Calculated properties

We ran PBE on In2Al3P2As3 (space group Cm) and found that its hole effective mass (harmonic mean over directions) is 0.203 m_e.
When the (001) surface plane of SnTe2 (space group Pa-3) (11.2 Å film) is calculated with r²SCAN (remark: doubtful: it includes the strain energy of another functional's geometry), the surface energy per unit area is 0.1 J m⁻².
When a silver atom occupying a cadmium lattice site (next to 4 Se) in Cd5Se4Te (space group Cm) (1 in 15) is calculated with PBEsol, the computed maximum gap around the Fermi energy is 0.358 eV and the computed E_gap (HOMO-LUMO) is 0.000 eV. Experimentally, CdSe0.8Te0.2 (alloy, P63mc) has a band gap of 1.56 eV (film, optical absorption).
When the (10-10) surface plane of CrFe2 (space group P-3m1) (13.7 Å film) is calculated with RPBE (remark: doubtful), the WF is 4.3 eV.
When a phosphorus atom occupying a selenium lattice site in GeSb2SeTe3 (space group R3m) (under -1.5% of biaxial strain in the (0001) plane (on the ordered crystal's own axes), 1 in 4) is calculated with r²SCAN (remark: doubtful: it includes the strain energy of another functional's geometry), the substitutional energy is 0.9 eV.
When a lithium atom occupying a zinc lattice site in Mg5Zn (space group P2/m) (1 in 4) is calculated with PBEsol, the cell parameter a is 5.372 Å, the lattice constant b is 3.173 Å, the c-axis lattice parameter is 14.75 Å, the ⟨d⟩ from the doped site to its 12 NNs is 3.041 Å and the relative change in volume per atom is 0.753 %.
When AlGa2B3N3P3 (space group P-62m) is calculated with PBEsol+D3(BJ), the E_form is -0.1 eV per atom.
We ran r2SCAN+SOC on the (100) surface plane of YAl2N3 (space group P2_1/m) (16.7 Å film) (remark: doubtful: it includes the strain energy of another functional's geometry) and found that its surface energy per unit area is 3.1 J m⁻².